Calculated properties

Within r2SCAN, the (11-26) surface plane of rhombohedral Pr-Mg-Ni compound PrMg2Ni9 (R-3m, #166) is found to have a γ_surf of 1.80 J/m².

stibioclaudetite (SbAsO3) (P2_1/c, #14) was studied in HSE06+D3, where its mean atomic volume equals 15.5 Å3/atom. As measured, it has a volume of 16.33 Å³/atom (diffraction).

Within G0W0 from r2SCAN (with r2SCAN's spin-orbit coupling added), cubic Mg3ZnS4 (magnesium zinc sulfide) (P-43m, #215) is found to have a minimum vertical band gap from one-shot GW with spin-orbit coupling of 4.93 eV and a calculated ΔEg (direct minus fundamental, SOC-corrected G0W0) of 0.00 eV.

The (010) surface plane of orthorhombic Lu-Cu-Ga compound Lu2Cu2Ga3 (Cmmm, #65) was studied in RPBE, where its nitrogen adsorption energy calculated with the RPBE functional equals -0.55 eV.

orthorhombic HfAs2 (hafnium arsenide) (Pnma, #62) was studied in r2SCAN, where its mass per unit volume equals 9.66 g/cm³, its energy above the convex hull of competing phases equals -29 meV per atom, its E_coh per atom equals 4.88 eV/atom and its electronic density of states at the Fermi level N(EF) equals 0.09 per eV per atom.

Within HSE06, cubic antiperovskite Ca3SnO is found to have a magnetic moment of 0.00 μ_B/atom.

Within r2SCAN, Li60Ta11AsO60 (C2/m) is found to have a mass per unit volume of 4.51 g/cm³, an energy above the convex hull of competing phases of 12 meV per atom and an E_coh per atom of 5.16 eV/atom.

monoclinic Ag2HgSe2 (silver mercury selenide) (P2_1/c, #14) was studied in r2SCAN, where its magnetic moment equals 0.00 μ_B/atom.

The (001) surface of Ruddlesden-Popper Ba2SnO4 (I4/mmm) was studied in r2SCAN+rVV10, where its depth of the conduction band minimum below the vacuum level in semilocal DFT equals 0.57 eV and its semi-local DFT ionization potential (IP) equals 4.08 eV.

BaAlBO4 (P21/c) was studied in r2SCAN, where its mean atomic volume equals 14.7 Å3/atom.

Within r2SCAN, a neutral Sc vacancy in MnSc2O4 (Fd-3m) is found to have a change in net magnetic moment per vacancy of 1 μB.

tetragonal Sc2CoIr5B2 (scandium cobalt iridium boride) (P4/mbm, #127) was studied in r2SCAN, where its mean atomic volume equals 13.2 Å3/atom.